Calculated properties

Compound & Symmetry & experiment & Functional & Enthalpy of formation [eV per atom] \\
\hline
PrRu₄P₁₂ & Im3̄, no. 204 & - & r2SCANh & -0.80 \\
α-ThSi2-type LaSi₂ & I4₁/amd, no. 141 & formation enthalpy = -0.642 eV/atom (298 K) & optB86b-vdW & -0.68 \\
rhombohedral Sb₂Te₃ & - & formation enthalpy = -14 kcal/mol, or -0.121 eV/atom (reduced to 298 K from high-temperature data, EMF) & vdW-DF2 & -0.10 \\
cryolite (Na₃AlF₆) & - & formation enthalpy = -3301.2 kJ/mol & r2SCAN0 & -3.49 \\
hexagonal Na₃Sb & - & formation enthalpy = -200 kJ/mol, or -0.52 eV/atom & r2SCAN+D3 & -0.59 \\
stannite Cu₂ZnGeSe₄ & I4̄2m, no. 121 & - & revPBE+D3 & -0.26 \\
AlO(OH) & Pmn2₁, no. 31 & AlO(OH) (boehmite, Cmcm): formation enthalpy = -995.5 kJ/mol (298.15 K) & vdW-DF-cx & -2.39 \\
alpha-TiPt & - & - & r2SCAN+D3 & -1.01 \\
D024 TiNi₃ & - & formation enthalpy = -140.3 kJ/mol & r2SCAN meta-GGA & -0.47 \\
Cu₂ZnSnSe₄ & I4̄2m, no. 121 & Cu2ZnSnSe4 (I-4): formation enthalpy = -391.91 kJ/mol (298 K, calorimetry from elements) & rev-vdW-DF2 & -0.37 \\
pyrochlore KOs₂O₆ & - & - & rev-vdW-DF2 & -1.31 \\
CdSnP₂ chalcopyrite & - & formation enthalpy = -89.8 kJ/mol, or -0.233 eV/atom & revPBE+D3 & -0.02 \\
Sc₅Pb₃ & P6₃/mcm, no. 193 & formation enthalpy = -490.4 kJ/mol (high-temperature direct synthesis calorimetry) & r2SCAN+rVV10, corrected for spin-orbit coupling & -0.63 \\
Na₂Ti₂Sb₂O & I4/mmm, no. 139 & - & BEEF-vdW & -1.07 \\
zinc blende InP & F4̄3m, no. 216 & formation enthalpy = -75 kJ/mol (298 K, thermochemical tables) & RPBE & -0.25 \\
ZrGeTe₄ & Cmc2₁, no. 36 & - & optB88-vdW & -0.52 \\
tetragonal Na₃PS₄ & - & - & HSE06 hybrid DFT & -0.98 \\
ScCo₂ & Fd3̄m, no. 227 & formation enthalpy = -97.49 kJ/mol, or -0.3368 eV/atom (powder, direct synthesis calorimetry) & DFT (PBE) & -0.35 \\
V₂AlC MAX phase & - & formation enthalpy = -188 kJ/mol, or -0.488 eV per atom (give or take 0.037, at 298 K, from a reaction's equilibrium temperature) & DFT-LDA & -0.58 \\
InSb₂S₄Cl & C2/m, no. 12 & - & DFT (PBE) & -0.48 \\
GdScS₃ & Pnma, no. 62 & - & vdW-DF2 & -2.20 \\
Ba3V2O8 & R-3m & - & HSEsol & -3.04 \\
cubic NbC & - & formation enthalpy = -33.6 kcal/mol (cubic) & r2SCAN+D3 & -0.66 \\
strontianite (SrCO₃) & Pnma, no. 62 & formation enthalpy = -1218.4 kJ/mol (298 K) & DFT (PBEsol) & -2.37 \\